First-principles data

formula & symmetry & system & functional & remark & result & experiment \\
\hline
In₅Se₈ & No. 216 & - & r2SCAN+rVV10 & the magnetic order is undecided & largest atom-resolved magnetic moment 0.07 μB; saturation magnetization 0.02 T; Fermi-level spin polarization magnitude 21 % & - \\
Ba₂MnTe₃ & No. 62 & (101) slab & r2SCAN & - & ionization potential 3.5 eV & - \\
Zr₃C₂N & No. 164 & - & r2SCAN & - & shear modulus G 182 GPa; E-modulus 436 GPa & - \\
La₇Ni₃ & No. 186 & - & r2SCAN, with independent particles & - & 365 nm k value of the film 2.83; real part of the film's complex refractive index at 365 nm 1.85 & - \\
wurtzite-derived Mg₂PN₃ & - & - & AMSET without the carriers' screening of phonons (r2SCAN's bands fitted to HSE06's, with spin-orbit coupling) & - & AMSET electron drift mobility at T = 600 K 30 cm²/(V s); AMSET-calculated power factor (PF) at 600 K, maximised over electron concentration 8.2 μW/(cm K²); Seebeck coefficient calculated with AMSET at 600 K and an electron concentration of 10¹⁹ cm⁻³ -266 μV K⁻¹; peak dimensionless figure of merit for electron carriers at 600 K with an assumed phonon thermal conductivity κph 0.27; μe (AMSET, 600 K, second-best axis) 29 cm²/(V s); 1/τ_POP (electrons, pure crystal, 600 K) 108.0 per ps & - \\
ScInTe₃ & No. 160 & - & r2SCAN+rVV10 & - & lowest zone-center optical phonon frequency 28 cm⁻¹; top of the phonon spectrum at Γ with the LO–TO correction applied 248 cm⁻¹; mean polar phonon frequency 80 cm⁻¹ & - \\
Zr5Pb3 & P63/mcm & - & r2SCAN & - & V/N 24 Å3/atom & volume = 23.04 Å³/atom (diffraction) \\
BaPt₂SnBi & No. 11 & - & Ziman's formula (on r2SCAN's electron-phonon coupling, with PBEsol's spin-orbit correction) & - & phonon-limited TCR at 300 K (r2SCAN, including any SOC correction) 0.341 % per K & - \\
Ti₃C₂As & No. 194 & - & r2SCAN & - & formation energy -1.0 eV/atom & - \\
AlTiN₂ & No. 123 & - & r2SCAN & - & calculated density 4.74 g/cc; signed distance to the hull of all other phases (positive above) 267 meV/atom; energy of cohesion 5.98 eV/atom; density of states at the Fermi level 0.25 per eV per atom & - \\
TiVAl₂ & No. 123 & (110) slab & r2SCAN & - & work function Φ 4.2 eV & - \\
Mn₃OF₅ & No. 12 & - & Boltzmann equation in r2SCAN & - & off-diagonal fraction κOD/κL at 300 K (BTE, r2SCAN) 16.23 %; average frequency-normalised phonon linewidth at 300 K (Boltzmann transport, r2SCAN) 3.35 % & - \\
Ca₃AlAs₃ & No. 62 & - & HSE06 & - & maximum directional lattice thermal conductivity κ_lat at T = 300 K (BTE with HSE06 force constants) 3.49 W/mK & - \\
Nb₃MoS₈ & No. 6 & - & optB86b-vdW & - & calculated density 4.64 g/cc; signed distance to the hull of all other phases (positive above) 13 meV/atom; density of states at the Fermi level 0.67 per eV per atom & - \\
SrPbTeO6 & P312 & - & r2SCAN & - & calculated density 6.27 g/cc; signed distance to the hull of all other phases (positive above) -17 meV/atom; energy of cohesion 4.31 eV/atom & - \\
Tc₇Ni₉ & No. 139 & - & r2SCAN & - & calculated density 10.37 g/cc; signed distance to the hull of all other phases (positive above) 129 meV/atom; energy of cohesion 5.30 eV/atom; density of states at the Fermi level 0.99 per eV per atom & - \\
RaSrTi₂O₆ & No. 107 & - & the Bethe-Salpeter equation for an X-ray absorption spectrum (on r2SCAN's bands) & at one of O's 2 sites & X-ray absorption cross section at the first maximum of the oxygen K edge from the Bethe–Salpeter equation 1.75 Mb & - \\
TiW3N4 & Pm-3m & - & r2SCAN & - & width of the hyperbolic energy window 0.00 eV; C* 4; color coordinate L* 97; a* (CIE 1976 L*a*b*) -1; color coordinate b* 4; minimum principal-axis plasma energy ħω_p,min 8.58 eV & - \\
Sr₃Rh(CN)₃ & No. 176 & - & r2SCAN's bands fitted to HSE06's (with spin-orbit coupling) & - & energy gap Eg of the band structure used, at the HSE06+SOC level 1.43 eV & - \\
AgCuIn₂Te₂Se₂ & No. 5 & temperature: 300 & HSE06 & - & lattice part of the thermal conductivity parallel to c at 300 K (Boltzmann transport theory, HSE06 hybrid DFT) 2.56 W/mK & - \\
A15 Mo3Ge & Pm-3n & - & r2SCAN & - & percentage of the positive CTE contribution offset by negative-Grüneisen modes at 300 K (r2SCAN) 0.00 %; mean linear thermal expansion coefficient at 300 K within the full quasi-harmonic approximation (r2SCAN) 6.6 ×10⁻⁶ K⁻¹; thermal pressure coefficient αK_T in the Dulong–Petit limit from r2SCAN 5.09 MPa/K & - \\
CsCdP & No. 129 & - & MPB, on r2SCAN with the gap of HSE06 & - & smallest centre-to-centre separation of a waveguide pair at λ = 1550 nm 1293 nm & - \\
KNaMnO₂ & No. 15 & - & r2SCAN+U & - & formation energy -1.6 eV/atom & - \\
HfSnO₄ & No. 13 & - & r2SCAN+rVV10, without spin-orbit coupling, over all directions & - & CBM effective mass 0.49 m0 & - \\